Calculated properties

[rVV10] C2H18HgN2O12S2 (space group No. 2), at 1 GPa (remark: doubtful: the cell isn't fully relaxed): mean electron mass = 1.27 electron masses
[GGA-PBEsol] In2S2Se (space group I41md): density = 4.068 g/cm³, mean distance to the nearest neighbour = 2.483 Å, lattice constant a = 7.331 Å, lattice constant c = 11.32 Å, mean distance from the In site to its 4 nearest neighbours = 2.516 Å
[DFT-LDA] BNiTi (space group No. 164): density of states within about 0.2 eV of the Fermi level = 0.602 states/eV per atom
[HSE] disodium cyanamide (space group No. 12), -1% biaxial strain in the (001) plane: longest distance from N to its first shell of neighbours = 1.231 Å, strain normal to the (001) plane = 0.756 %
[BLYP] manganese aluminum (space group No. 123), +3% uniaxial strain along [110], other dimensions held: density of states within about 0.2 eV of the Fermi level = 0.547 states/eV per atom, mean Fermi velocity = 4.547 10⁵ m/s, spin polarisation near the Fermi level = -41.62 %, largest spin moment on one atom = 2.259 μB [experiment: unstrained MnAl (τ, P4/mmm): ordered moment 1.94 μB (for Mn)]
[mBEEF] Al4SbSe3 (space group No. 139): density of states within about 0.2 eV of the Fermi level = 0.350 states/eV per atom
[HSE] Ag2HfO6W (space group No. 225): calculated band gap = 3.1 eV
[B3LYP] Al6AsN2P3 (space group No. 156), at 4 GPa: calculated band gap = 0.8 eV
[GGA-PBEsol] Cd3Hg2S5 (space group Imm2), -0.75% biaxial strain in the (001) plane (remark: doubtful: the gap is so narrow that the bands may be inverted): mean electron mass = 0.04 electron masses
[GGA-PBEsol] ErSiTi (space group No. 129), +2.4% biaxial strain in the (110) plane, other dimensions held: largest spin moment on one atom = 2.566 μB, mean in-plane stress, positive in tension = 3.705 GPa [experiment: unstrained ErSiTi (P4/nmm): ordered moment 8.4 μB (for Er, 2 K, neutron powder diffraction)]
[GGA-PBEsol] pyrochlore bismuth stannate, -1% uniaxial strain along [110]: calculated smallest direct gap = 2.899 eV
[PET-OMAD-S+D3(BJ) (machine-learned potential)] C12H4Br4O2 (space group No. 14): lowest optical phonon at the zone centre (negative if imaginary) = 33.93 cm⁻¹